DFT results

compound & space group & case & method & result & experiment \\
\hline
BaLaTl2 & Fm-3m & - & r²SCAN+rVV10 & formation energy ΔE$_{cp}$ relative to the most competing phases 82 meV atom⁻¹ & - \\
Cs$_{2}$Ni(CN)$_{3}$ & #82 & - & r2SCAN & magnetization M 0.00 Bohr magnetons per atom & - \\
MnRhPd & #107 & - & r2SCAN & E$_{f}$ -0.28 eV per atom & - \\
MnW2O4 & I41/amd & - & r²SCAN+U & E$_{f}$ -1.69 eV per atom & - \\
CrVO$_{4}$ & #13 & - & r²SCAN+U & E$_{f}$ -2.32 eV per atom & - \\
OsSeI & P21/c & - & HSE06 & calculated bandgap 0.31 eV & - \\
K$_{2}$PtC$_{2}$ & #164 & - & PBE & E$_{f}$ -0.10 eV per atom & - \\
LiLa$_{2}$NiO$_{5}$ & #46 & - & r2SCAN & magnetization M 0.00 Bohr magnetons per atom & - \\
TaON & #12 & - & HSE06 & calculated bandgap 3.41 eV & band gap = 2.03 eV (powder, optical) \\
FeP$_{2}$O$_{4}$F$_{4}$ & #5 & - & r²SCAN+U & volume per atom 15.0 Å^3/atom & - \\
MgS & #136 & - & r²SCANh & E$_{f}$ -1.66 eV per atom & MgS (Fm-3m): formation enthalpy = -1.8 eV/atom (298 K) \\
Ce$_{2}$Be$_{10}$C$_{7}$ & #139 & - & PBE & volume per atom 8.4 Å^3/atom & - \\
EuNi$_{2}$Sb$_{2}$ & #139 & - & r2SCAN & volume per atom 20.5 Å^3/atom & - \\
VOF$_{2}$ & #43 & - & PBE & volumetric mass density 2.53 g cm⁻³; formation energy ΔE$_{cp}$ relative to the most competing phases 57 meV atom⁻¹; cohesive energy (E$_{coh}$) 5.37 eV per atom & VOF2 (phase not stated): density = 3.396 g/cm³ (293 K, pycnometry) \\
Sr$_{2}$Cu$_{3}$O$_{4}$Cl$_{2}$ & #139 & - & HSE06 & calculated direct gap E$_{g}$^dir 3.60 eV & - \\
chalcopyrite ZnSiSb$_{2}$ & - & - & r2SCAN & magnetization M 0.00 Bohr magnetons per atom & - \\
HgInGaTe4 & I-4 & - & r2SCAN & ε$_{∞}$ (r2SCAN) 10.02 & - \\
fcc LaH$_{3}$ & - & - & r2SCAN & volume per atom 10.8 Å^3/atom & - \\
Bi2MgO6 & P42/mnm & - & r²SCAN+rVV10 & E$_{f}$ -1.46 eV per atom & - \\
ZnCoSeS & #24 & - & r2SCAN & site magnetic moment (max.) 2.27 Bohr magnetons; μ$_{0M}$ 0.00 T; min(E$_{non}$-FM) − E$_{FM}$ -114 meV per magnetic atom & - \\
ilmenite-type LiNbO$_{3}$ & #148 & - & r2SCAN & volumetric mass density 4.41 g cm⁻³; formation energy ΔE$_{cp}$ relative to the most competing phases 31 meV atom⁻¹; cohesive energy (E$_{coh}$) 6.07 eV per atom & LiNbO3 (ilmenite, R3c): density = 4.628 g/cm³ (single crystal) \\
ZnMnSe$_{2}$ & #122 & - & r²SCAN+rVV10 & magnetization M 0.00 Bohr magnetons per atom & - \\
CdI2-type VCl$_{2}$ & - & - & r²SCAN+rVV10 & volumetric mass density 3.20 g cm⁻³; formation energy ΔE$_{cp}$ relative to the most competing phases -192 meV atom⁻¹; cohesive energy (E$_{coh}$) 4.29 eV per atom & density = 3.09 g/cm³ (293 K), cohesive energy = 3.98 eV per atom (heats of formation) \\
Tl$_{2}$TaNb$_{2}$S$_{6}$ & #155 & - & rev-vdW-DF2 & magnetization M 0.00 Bohr magnetons per atom & - \\
KFe$_{4}$S$_{5}$ & #12 & - & r2SCAN & site magnetic moment (max.) 3.11 Bohr magnetons; μ$_{0M}$ 0.00 T; min(E$_{non}$-FM) − E$_{FM}$ -370 meV per magnetic atom & - \\
Mn$_{3}$Cu$_{3}$GeAs$_{2}$ & #189 & - & r2SCAN & volume per atom 14.8 Å^3/atom & - \\
RbTiCl$_{4}$ & #36 & - & r²SCAN+U+rVV10 & volume per atom 26.7 Å^3/atom & - \\
LuScPt$_{2}$In & #136 & pair: Lu Sc & PET-MAD, in a cluster expansion on structures that the potential relaxed and DFT didn't & antisite fraction at 1000 K from an MLIP-based cluster expansion 50 %; ordering energy ΔE$_{ord}$ (CE trained on ML potential energies) -5 meV atom⁻¹ & - \\
Cs$_{2}$ThSe$_{3}$ & #12 & - & r²SCAN+rVV10 & E$_{f}$ -1.82 eV per atom & - \\
LuHfNbO$_{6}$ & #149 & - & r2SCAN & volume per atom 12.2 Å^3/atom & - \\
RbTcN2 & I-42d & - & r²SCAN+rVV10 & volumetric mass density 4.81 g cm⁻³; formation energy ΔE$_{cp}$ relative to the most competing phases 10 meV atom⁻¹; cohesive energy (E$_{coh}$) 4.59 eV per atom; density of states at the Fermi level 0.43 per eV per atom & - \\
La2NiFeO6 & P21/c & - & r²SCAN+U & magnetization M 0.60 Bohr magnetons per atom & - \\